fcc thorium (started as I4/mmm) was studied in LDA, where its bulk modulus B equals 63 GPa. When it is measured, the bulk modulus is 54.3 GPa (measurement temperature between 1 and 300 K).
A sheet of GdYBr6 (+0.5% biaxial strain in its plane) was studied in GGA-PBE, where its net magnetization equals 0.88 μB/atom.
Within PW91, wurtzite boron nitride is found to have a computed E_g^dir of 8.287 eV. In the lab, BN (hexagonal (layered), P63/mmc) shows a smallest direct gap of 6.42 eV (film, 300 K, photocurrent excitation spectroscopy).
Mg₂HgTe₃ (I4̄m2) was studied in PET-OMat-S (machine-learned potential), where its cell volume per atom equals 35.3 A^3/atom.
Within PBE+D3(BJ), Sb2SSeTe (R3m) is found to have a cell volume per atom of 26.8 A^3/atom.
GeSi₃C₄ (P3m1) (-0.75% biaxial strain in the (0001) plane) was studied in GGA-PBEsol, where its static dielectric constant equals 10.6.
Pb₄SnS₅ (Immm) (+2.25% shear strain between [100] and [001]) was studied in LDA, where its strain energy equals 2.858 meV/atom and its shear stress component equals 1.652 GPa.
LuHg (Pm-3m) (on the lattice of LuAu) was studied in vdW-DF-cx, where its isotropic Poisson ratio (VRH) equals 0.352, its longitudinal acoustic velocity (polycrystalline average) equals 3.609 km s⁻¹, its transverse elastic wave velocity in the polycrystal equals 1.726 km s⁻¹ and its θ_D from the mean sound velocity equals 209.3 K.
Hf₂ZrTiO₈ (P4̄2m) (-3% uniaxial strain along [110], other dimensions held) was studied in GGA-PBEsol, where its average nearest-neighbor distance ⟨d_NN⟩ equals 1.969 Å, its shortest Hf–X distance (X in the first shell) equals 2.035 Å and its longest Hf bond length in the first coordination shell equals 2.310 Å.
AlMo (Cmmm) (on the lattice of TiMo) was studied in GGA-PBEsol, where its frequency of the lowest Γ-point optical mode (negative values denote imaginary frequencies) equals -84.12 1/cm.
In₂GaAlN₄ (P1) (P1 order with 67% unlike pairs) was studied in PET-OMat-S+D3(BJ) (machine-learned potential), where its heat of formation equals -0.47 eV per atom.
EuAl₂Si₂ (P3̄m1) (+1.5% uniaxial strain along [0001]) was studied in WC, where its net magnetization equals 1.37 μB/atom. Experimentally, unstrained EuAl2Si2 (P-3m1) has a saturation moment per atom of 1.4 μB (single crystal, in a saturating field, 2 K, SQUID magnetisation).